Fe3PtPd2 (space group P4/mmm, tetragonal) / PET-OMat-S (machine-learned potential) / ΔE_f -0.1 eV atom⁻¹
YScSi2O7 (space group C2, monoclinic) / GGA-PBE / electron effective mass m* 2.10 m_e
MoSTe, 2D form, biaxial in-plane strain ε = +2% / PET-OMat-S (machine-learned potential) / energy difference ΔE with respect to the unstrained lattice 10.34 meV per atom / average in-plane stress (tensile positive) 2.408 N/m
Bi2Te3, sheet / HSE06@PBE / calculated direct gap E_g,dir 1.776 eV
NbW3 (space group P4/mmm), +1.5% shear strain between [100] and [001] / DFT-LDA / average DOS within approximately ±0.2 eV of the Fermi level 0.378 states/eV per atom / ⟨v_F⟩ 8.264 10⁵ m/s / energy difference ΔE with respect to the unstrained lattice 1.399 meV per atom / σ_shear 1.827 GPa
Pt3Fe (space group Cmmm), +1.5% biaxial strain in the (001) plane / LDA (VWN) / calculated energy gap 0.0 eV
La2PbSnO6 (space group R-3, rhombohedral) / DFT-LDA / calculated energy gap 2.1 eV
Gd2Pt3Si2 (space group Pbam) / PBE+U / unit cell dimension a 6.779 angstrom / cell parameter along the b axis 8.974 angstrom / unit cell dimension c 4.216 angstrom
PtNi3Si4 (space group P2_1, monoclinic), [001] axis strained uniaxially by +3% / MACE-MPA-0 (machine-learned potential) / energy difference ΔE with respect to the unstrained lattice 2.475 meV per atom / tension-positive uniaxial stress 2.076 GPa
Li2GeO3 (space group Cmc2_1, orthorhombic), biaxially strained by -0.8% in the (001) plane / GGA-PBEsol / unit cell dimension a 9.535 angstrom / cell parameter along the b axis 5.421 angstrom / unit cell dimension c 4.883 angstrom / density 3.540 g/cm^3 / nearest-neighbor distance averaged over all atoms 1.804 angstrom / smallest first-neighbour distance of lithium 1.917 angstrom; vs measured: Li2GeO3 (Cmc21): a = 9.634, b = 5.481, c = 4.843 Å (diffraction, on the paper's own axes); unstrained Li2GeO3 (Cmc21): density = 3.5 g/cm³ (single crystal, 293 K, ultrasonic velocity)
Sr3Ni2O5 (space group Immm, orthorhombic), biaxially strained by -2.4% in the (100) plane / PET-OMat-S (machine-learned potential) / mean atomic volume 14 Å^3/atom
Ni2InAl3 (space group Fmm2, orthorhombic) / optB88-vdW / average DOS within approximately ±0.2 eV of the Fermi level 0.437 states/eV per atom